At the PET-OMat-S+D3(BJ) (machine-learned potential) level, BiSBr (P3m1) shows a mean lattice thermal conductivity at 300 K of 2.975 W/(m K), a lattice thermal conductivity across the c axis at 300 K of 4.090 W/(m K), a lattice thermal conductivity along the c axis at 300 K of 0.745 W/(m K) and a mean lattice thermal conductivity at 300 K with a single isotope of each element of 2.988 W/(m K). At the r2SCAN level, the magnesium zinc oxide MgZnO2 (P4/mmm) ((3+3) SL) shows a mean lattice thermal conductivity at 300 K of 12.96 W/(m K), a lattice thermal conductivity across the c axis at 300 K of 14.51 W/(m K), a lattice thermal conductivity along the c axis at 300 K of 9.852 W/(m K) and a mean lattice thermal conductivity at 300 K with a single isotope of each element of 13.18 W/(m K). At the PET-OMAD-S (machine-learned potential) level, B1 MgSe (at 1.5 GPa) shows a mean lattice thermal conductivity at 300 K of 12.59 W/(m K) and a mean lattice thermal conductivity at 300 K with a single isotope of each element of 13.04 W/(m K). Measurements on BN (F-43m) find a thermal conductivity of 7.6 W/(cm K) (zincblende, 298 K). At the PET-OMAD-S (machine-learned potential) level, c-BN shows a mean lattice thermal conductivity at 300 K of 814.5 W/(m K) and a mean lattice thermal conductivity at 300 K with a single isotope of each element of 1548 W/(m K). At the PET-OMAD-S+D3(BJ) (machine-learned potential) level, Si2Se3S (C2) (remark: doubtful: it relaxed to a cell whose proportions differ from the given one's by over 8%) shows a mean lattice thermal conductivity at 300 K of 4.787 W/(m K) and a mean lattice thermal conductivity at 300 K with a single isotope of each element of 4.940 W/(m K). In experiments on ZnSe (F-43m), the thermal conductivity is 0.19 W/(cm K) (298 K). At the r2SCAN level, zinc blende ZnSe shows a mean lattice thermal conductivity at 300 K of 18.93 W/(m K) and a mean lattice thermal conductivity at 300 K with a single isotope of each element of 20.10 W/(m K). Experiment gives SiC (4H, P63mc) a thermal conductivity of 4.8 W/(cm K) (single crystal, 5e+15 carriers per cm³, in the basal plane, 298 K, n-type, steady-state temperature difference). Experiment gives unstrained SiC (4H, P63mc) a thermal conductivity of 5 W/(cm K) and a thermal conductivity of 345 W/(m K) (single crystal, along c, 300 K, semi-insulating). At the PET-MAD-S 1.6 (machine-learned potential) level, 4H-SiC (P63mc) (ε_biax = +0.5% in the (10-10) plane) shows a mean lattice thermal conductivity at 300 K of 375.0 W/(m K), a lattice thermal conductivity across the c axis at 300 K of 399.1 W/(m K), a lattice thermal conductivity along the c axis at 300 K of 326.8 W/(m K) and a mean lattice thermal conductivity at 300 K with a single isotope of each element of 410.8 W/(m K). At the PET-OMat-S (machine-learned potential) level, the calcium vanadium nitride Ca3VN3 (Cmcm) shows a mean lattice thermal conductivity at 300 K of 7.622 W/(m K) and a mean lattice thermal conductivity at 300 K with a single isotope of each element of 7.696 W/(m K). At the PET-MAD-S 1.6 (machine-learned potential) level, the scandium gallium aluminum nitride ScGaAl2N4 (P4mm) (at 2 GPa) shows a mean lattice thermal conductivity at 300 K of 8.162 W/(m K), a lattice thermal conductivity across the c axis at 300 K of 8.471 W/(m K), a lattice thermal conductivity along the c axis at 300 K of 7.543 W/(m K) and a mean lattice thermal conductivity at 300 K with a single isotope of each element of 8.178 W/(m K). Experimentally, unstrained TiMgO3 (R-3) has a thermal conductivity of 6.7 W/(m K) (ceramic, 298 K, 1.7% porosity) and a thermal conductivity of 7.53 W/(m K) (commercial dielectric ceramic grade). According to PET-OMAD-S (machine-learned potential), LiNbO3-type TiMgO3 (-1.5% [0001] uniaxial strain) has a mean lattice thermal conductivity at 300 K of 11.57 W/(m K), a lattice thermal conductivity across the c axis at 300 K of 11.67 W/(m K), a lattice thermal conductivity along the c axis at 300 K of 11.37 W/(m K) and a mean lattice thermal conductivity at 300 K with a single isotope of each element of 11.69 W/(m K). According to PET-MAD-S 1.6+D3(BJ) (machine-learned potential), 1T-HfSe2 (P-3m1) (+2.4% shear strain between [1-100] and [11-20]) has a mean lattice thermal conductivity at 300 K of 5.967 W/(m K), a lattice thermal conductivity across the c axis at 300 K of 8.134 W/(m K), a lattice thermal conductivity along the c axis at 300 K of 1.635 W/(m K) and a mean lattice thermal conductivity at 300 K with a single isotope of each element of 6.017 W/(m K). At the PET-MAD-S 1.6 (machine-learned potential) level, zircon-type ScPO4 (I41/amd) shows a mean lattice thermal conductivity at 300 K of 15.02 W/(m K), a lattice thermal conductivity across the c axis at 300 K of 12.14 W/(m K), a lattice thermal conductivity along the c axis at 300 K of 20.79 W/(m K) and a mean lattice thermal conductivity at 300 K with a single isotope of each element of 15.05 W/(m K). Experiment gives unstrained InP (zincblende, F-43m) a thermal conductivity of 70 W/(m K) (298 K). According to r2SCAN, cubic InP (F-43m) (+3.6% shear deformation between [110] and [001]) (remark: doubtful) has a mean lattice thermal conductivity at 300 K of 65.08 W/(m K) and a mean lattice thermal conductivity at 300 K with a single isotope of each element of 65.70 W/(m K). When AlN (2H, P63mc) is measured, the thermal conductivity is 285 W/(m K). At the PET-OMAD-S+D3(BJ) (machine-learned potential) level, AlN (Fm-3m) shows a mean lattice thermal conductivity at 300 K of 77.64 W/(m K) and a mean lattice thermal conductivity at 300 K with a single isotope of each element of 77.72 W/(m K). At the PET-OMAD-S (machine-learned potential) level, zinc blende SiGe (F-43m) (ε_biax = +1.2% in the (111) plane) shows a mean lattice thermal conductivity at 300 K of 98.64 W/(m K), a lattice thermal conductivity across the c axis at 300 K of 97.35 W/(m K), a lattice thermal conductivity along the c axis at 300 K of 101.2 W/(m K) and a mean lattice thermal conductivity at 300 K with a single isotope of each element of 134.5 W/(m K). At the PET-OMAD-S (machine-learned potential) level, the gallium aluminum phosphide Ga7AlP8 (R3m) shows a mean lattice thermal conductivity at 300 K of 49.41 W/(m K), a lattice thermal conductivity across the c axis at 300 K of 55.77 W/(m K), a lattice thermal conductivity along the c axis at 300 K of 36.70 W/(m K) and a mean lattice thermal conductivity at 300 K with a single isotope of each element of 52.06 W/(m K). According to PET-OMat-S (machine-learned potential), Zn2MgS2Se (P3m1) (ε_biax = -1% in the (0001) plane) has a mean lattice thermal conductivity at 300 K of 12.56 W/(m K), a lattice thermal conductivity across the c axis at 300 K of 13.92 W/(m K), a lattice thermal conductivity along the c axis at 300 K of 9.845 W/(m K) and a mean lattice thermal conductivity at 300 K with a single isotope of each element of 13.15 W/(m K). At the PET-MAD-S 1.6+D3(BJ) (machine-learned potential) level, the barium hafnium oxide Ba6HfO8 (Fm-3m) shows a mean lattice thermal conductivity at 300 K of 1.659 W/(m K) and a mean lattice thermal conductivity at 300 K with a single isotope of each element of 1.661 W/(m K). According to r2SCAN, the sodium cadmium phosphide NaCdP (F-43m) has a mean lattice thermal conductivity at 300 K of 4.007 W/(m K) and a mean lattice thermal conductivity at 300 K with a single isotope of each element of 4.073 W/(m K). Experimentally, unstrained CoAs2 (P21/c) has a thermal conductivity of 11.7 W/(m K) (polycrystal, 300 K, total thermal conductivity). According to PET-OMat-S (machine-learned potential), the cobalt arsenide CoAs2 (P21/c) (-1% [010] uniaxial strain) has a mean lattice thermal conductivity at 300 K of 20.34 W/(m K) and a mean lattice thermal conductivity at 300 K with a single isotope of each element of 20.34 W/(m K). In the lab, Sc2O3 (Ia-3) shows a thermal conductivity of 16.5 W/(m K) (single crystal) and a thermal conductivity of 17 W/(m K) (polycrystal, 300 K). According to PET-OMAD-S (machine-learned potential), the scandium oxide Sc2O3 (R-3) has a mean lattice thermal conductivity at 300 K of 10.08 W/(m K), a lattice thermal conductivity across the c axis at 300 K of 11.69 W/(m K), a lattice thermal conductivity along the c axis at 300 K of 6.878 W/(m K) and a mean lattice thermal conductivity at 300 K with a single isotope of each element of 10.09 W/(m K). At the PET-OMat-S (machine-learned potential) level, YLuNi2Sb2 (P-4m2) (2 + 2 superlattice) shows a mean lattice thermal conductivity at 300 K of 5.139 W/(m K), a lattice thermal conductivity across the c axis at 300 K of 5.856 W/(m K), a lattice thermal conductivity along the c axis at 300 K of 3.707 W/(m K) and a mean lattice thermal conductivity at 300 K with a single isotope of each element of 5.207 W/(m K). According to PBEsol, the magnesium mercury zinc telluride MgHgZn3Te5 (R3m) (remark: doubtful: two programs disagree under PBEsol) has a mean lattice thermal conductivity at 300 K of 2.711 W/(m K), a lattice thermal conductivity along the c axis at 300 K of 1.395 W/(m K) and a mean lattice thermal conductivity at 300 K with a single isotope of each element of 2.761 W/(m K). At the PET-OMat-S+D3(BJ) (machine-learned potential) level, Ga3PAs2 (Pmm2) shows a mean lattice thermal conductivity at 300 K of 25.17 W/(m K) and a mean lattice thermal conductivity at 300 K with a single isotope of each element of 25.58 W/(m K). At the PET-MAD-S 1.6 (machine-learned potential) level, MgSc2O4 (Fd-3m) shows a mean lattice thermal conductivity at 300 K of 23.68 W/(m K) and a mean lattice thermal conductivity at 300 K with a single isotope of each element of 23.89 W/(m K). According to r2SCAN, CaCdO2 (R-3m) (remark: doubtful) has a mean lattice thermal conductivity at 300 K of 9.056 W/(m K), a lattice thermal conductivity along the c axis at 300 K of 7.169 W/(m K) and a mean lattice thermal conductivity at 300 K with a single isotope of each element of 9.234 W/(m K). At the r2SCAN level, the magnesium zinc oxide Mg2ZnO3 (Immm) shows a mean lattice thermal conductivity at 300 K of 18.80 W/(m K) and a mean lattice thermal conductivity at 300 K with a single isotope of each element of 19.30 W/(m K). When unstrained Ga2O3 (β, C2/m) is measured, the thermal conductivity is 0.2 W/(cm K), or 20 W/(m K). At the PET-MAD-S 1.6 (machine-learned potential) level, monoclinic Ga2O3 (-2.4% [100] uniaxial strain) shows a mean lattice thermal conductivity at 300 K of 15.30 W/(m K) and a mean lattice thermal conductivity at 300 K with a single isotope of each element of 15.45 W/(m K). According to PET-OMAD-S (machine-learned potential), Li4SrBi2 (R-3m) (remark: doubtful) has a mean lattice thermal conductivity at 300 K of 1.819 W/(m K), a lattice thermal conductivity across the c axis at 300 K of 2.010 W/(m K), a lattice thermal conductivity along the c axis at 300 K of 1.437 W/(m K) and a mean lattice thermal conductivity at 300 K with a single isotope of each element of 1.822 W/(m K). At the PET-MAD-S 1.6 (machine-learned potential) level, SnZn2SiAs4 (I-4) shows a mean lattice thermal conductivity at 300 K of 16.51 W/(m K), a lattice thermal conductivity across the c axis at 300 K of 16.88 W/(m K), a lattice thermal conductivity along the c axis at 300 K of 15.79 W/(m K) and a mean lattice thermal conductivity at 300 K with a single isotope of each element of 17.13 W/(m K). At the PBEsol level, Mg2SSe (R-3m) (remark: doubtful) shows a mean lattice thermal conductivity at 300 K of 5.577 W/(m K), a lattice thermal conductivity across the c axis at 300 K of 5.526 W/(m K), a lattice thermal conductivity along the c axis at 300 K of 5.680 W/(m K) and a mean lattice thermal conductivity at 300 K with a single isotope of each element of 5.745 W/(m K). At the PET-OMat-S (machine-learned potential) level, Mg3BN3 (P4/mmm) (-1.2% [110] uniaxial strain) shows a mean lattice thermal conductivity at 300 K of 13.26 W/(m K), a lattice thermal conductivity across the c axis at 300 K of 15.21 W/(m K), a lattice thermal conductivity along the c axis at 300 K of 9.345 W/(m K) and a mean lattice thermal conductivity at 300 K with a single isotope of each element of 13.63 W/(m K).